Simulation summary

formula & symmetry & case & theory & remark & result & expt. \\
\hline
tetragonal GeS2 & I-42d & - & GGA-PBEsol & - & mean atomic volume 23 Å³ per atom & volume 22.88 Å³/atom (diffraction) \\
orthorhombic CdCl2 & Pnnm & - & GGA-PBE & - & Debye temperature from elastic constants 195.0 K & - \\
trigonal CaHgZnTe3 & P3m1 & - & GGA-PBEsol & without LO-TO splitting & maximum zone-center phonon frequency (no LO-TO splitting) 218 cm⁻¹ & - \\
SrLi & Pm-3m & - & r²SCAN & - & resistivity ρ at 300 K 12 μΩ·cm & - \\
wurtzite InN & - & +3.6% biaxial strain in the (0001) plane, other dimensions held & GGA-PBEsol & - & energy relative to the unstrained structure 35.70 meV atom⁻¹; mean biaxial stress (tension positive) 9.867 GPa & - \\
trigonal In2AlN3 & P-3m1 & +1.5% shear strain between [0001] and [11-20] & PET-OMAD-S+D3(BJ) (machine-learned potential) & - & energy relative to the unstrained structure 0.950 meV atom⁻¹; shear component of the stress tensor 1.853 GPa & - \\
alpha-GaN & - & - & DFT-LDA & - & calculated energy gap 1.9 eV & band gap 3.4 eV (hexagonal) \\
fcc Ca & Fm-3m & at 6 GPa & r²SCAN+D3(BJ) & - & mean atomic volume 34 Å³ per atom & Ca (Fm-3m) at ambient pressure: volume 43.63 Å³/atom (299 K, diffraction) \\
niningerite (MgS) & - & - & HSE06@PBE & - & calculated minimum direct energy gap 4.956 eV & - \\
tetragonal Zn2STe & P-4m2 & - & GGA-PBEsol & - & mass per unit volume 5.165 g/cc; average nearest-neighbor distance ⟨d_NN⟩ 2.427 angstrom; a-axis length 4.053 angstrom; c-axis lattice parameter 5.684 angstrom; mean Zn-site bond distance (CN = 4) 2.480 angstrom & - \\
zinc-blende ZnSe & F-43m & at 1.5 GPa & PBEsol+D3(BJ) & - & calculated energy gap 1.4 eV & ZnSe (F-43m) at ambient pressure: band gap 2.7 eV (bulk) \\
Cu2O & Pn-3m & +1.5% uniaxial strain along [001], other dimensions held & rigid-ion Morse (force field) & - & lowest zone-centre optic mode frequency (negative when imaginary) 25.29 cm⁻¹ & - \\